Computed values

[mBEEF] PbCrF6 (R-3m): density of states within about 0.2 eV of the Fermi energy = 0.705 states/eV per atom, spin polarisation near the Fermi level = 100 %, largest atomic spin magnetic moment = 2.082 Bohr magnetons
[SCAN] Ba2PtCu (R3m): density of states within about 0.2 eV of the Fermi energy = 0.832 states/eV per atom, average v_F = 3.396 10⁵ m/s
[PET-OMat-S (machine-learned potential)] Zr₂AgNiCu₂In₂ (P4̄m2): min. optical phonon freq. at Γ (imag. as negative) = 54.00 cm-1
[PET-MAD-S 1.6 (machine-learned potential)] trirutile-type lithium hexafluorotitanate: volume = 10.5 Å³ per atom [measured: volume = 10.64 Å³/atom (diffraction)]
[r²SCAN+D3(BJ)] ZrVS₂Se₂ (P6̄m2): volume = 21.3 Å³ per atom
[AK13] C₆H₆In₂F₂O₄ (P1̄), at 0.5 gigapascals (remark: doubtful): directionally averaged hole effective mass (harmonic mean) = 4.599 mₑ
[r2SCAN] Ba₂GaNbO₆ (P4/mmm), uniaxially strained by -2.4% along [100]: min. optical phonon freq. at Γ (imag. as negative) = -161.8 cm-1
[LDA] MoNi₃ (Pmmn), biaxially strained by +2.4% in the (010) plane: volume = 11.5 Å³ per atom [measured: unstrained MoNi3 (Pmmn): volume = 11.90 Å³/atom (diffraction)]
[r²SCAN-L] strontium plumbate (I4/mcm): calculated direct band gap = 0.341 eV [measured: SrPbO3 (Pnma): band gap = 1.76 eV (optical)]
[HISS] Mn₃Ag₂ (I4/mmm): calculated energy gap = 0.00 eV
[PBEsol] CsNa₂TaSe₃O (Cm), at 2 gigapascals: directionally averaged hole effective mass (harmonic mean) = 1.037 mₑ
[evGW@r²SCAN] barium disilicide (P4₃32), biaxially strained by +2.4% in the (001) plane (remark: doubtful): calculated energy gap = 0.25 eV [measured: unstrained BaSi2 (phase not stated): band gap = 1.3 eV (indirect, approximate)]
[vdW-DF3-opt1] CaLa₃Pt₂Si₂ (P1̄): density of states within about 0.4 eV of the Fermi energy = 0.775 states/eV per atom
[OFR2] hexaiodobenzene (P2₁/c), biaxially strained by -1.5% in the (001) plane: calculated energy gap = 1.21 eV
[r2SCAN] CoRuCu₁₀ (Pm): density of states within about 0.4 eV of the Fermi energy = 0.515 states/eV per atom, spin polarisation near the Fermi level = -22.53 %
[PBEsol] Ta5V2 (R-3m): volume = 16.3 Å³ per atom
[PET-OMat-S (machine-learned potential)] ordered Al₀.₈Ga₀.₂As (I4̄): bulk modulus = 65 GPa
[r2SCAN] TiNbN₂ (P4/mmm), biaxially strained by -1.6% in the (001) plane: lattice strain Δd/d_0 of the (001) planes = 0.855 %
[r²SCAN+D3(BJ)] C₄H₈N₁₀O₈ (P1̄), at 2 gigapascals (remark: without LO-TO splitting): maximum zone-center phonon frequency (no LO-TO splitting) = 3481 cm-1
[PET-MAD-S 1.6+D3(BJ) (machine-learned potential)] Li₇TaO₆ (R3), biaxially strained by -0.5% in the (101̄0) plane: volume = 8.9 Å³ per atom
[HSE06] ordered Mg₀.₅Cd₀.₅Ag (P4/mmm): ΔH_f = -0.17 eV per atom
[PBEsol] SnZn₂SeS₂ (C2/m) (remark: without LO-TO splitting): maximum zone-center phonon frequency (no LO-TO splitting) = 316 cm-1
[PET-OMat-S+D3(BJ) (machine-learned potential)] copper metasilicate (Pmma), biaxially strained by -1.6% in the (001) plane (remark: not the ground state): E(ε) − E(0) = 3.063 meV/atom, average in-plane stress (tensile positive) = -2.666 GPa
[r2SCAN] LaCu4Sn2 (I4/mcm): bulk modulus = 99 GPa
[r2SCAN] Ta₁₅Ru (Pm3̄m), at 5 gigapascals: volume = 17.4 Å³ per atom
[SevenNet-0 (machine-learned potential)] Ga₂NAs (R3m): volume = 17.9 Å³ per atom
[MACE-MPA-0 (machine-learned potential)] Hf₂CrAg (P4/mmm) (remark: without LO-TO splitting): maximum zone-center phonon frequency (no LO-TO splitting) = 204 cm-1
[HSE06+D3] ScSbSe₃ (P2₁/m): electron effective mass = 0.59 mₑ
[PET-OMat-S (machine-learned potential)] HfCr₄Al₃ (P4/mmm): volume = 14.9 Å³ per atom
[PBEsol] GaAlPAs (P3m1), +1.5% biaxial strain in the (0001) plane (remark: doubtful): direction-averaged optical dielectric constant = 10.78, orientationally averaged refractive index in the long-wavelength limit = 3.284
[MACE-MPA-0 (machine-learned potential)] TaWMo₄RuIr (Pmm2): ΔH_f = -0.08 eV per atom
[HSEsol+SOC] C3HClTe3 (P21/c), at 4 GPa: calculated direct band gap = 1.337 eV